Calculated properties

Q: What does SevenNet-l3i5 (machine-learned potential) give for ZnCdRh4O8 (F-43m)?
A: The volume is 12.2 Å³/atom.

Task: estimate the GGA-PBEsol result for NaInSe2 (R-3m).
Answer: volume 23.7 Å³/atom
Measurements on it find a volume of 23.79 Å³/atom (diffraction).

Task: estimate the GGA-PBE result for ordered AgAsS1.5TeSe0.5 (Cm, monoclinic).
Answer: volume 25.9 Å³/atom

Task: estimate the MACE-MPA-0 (machine-learned potential) result for C14 Al2Zr (P63/mmc, hexagonal).
Answer: volume 17.7 Å³/atom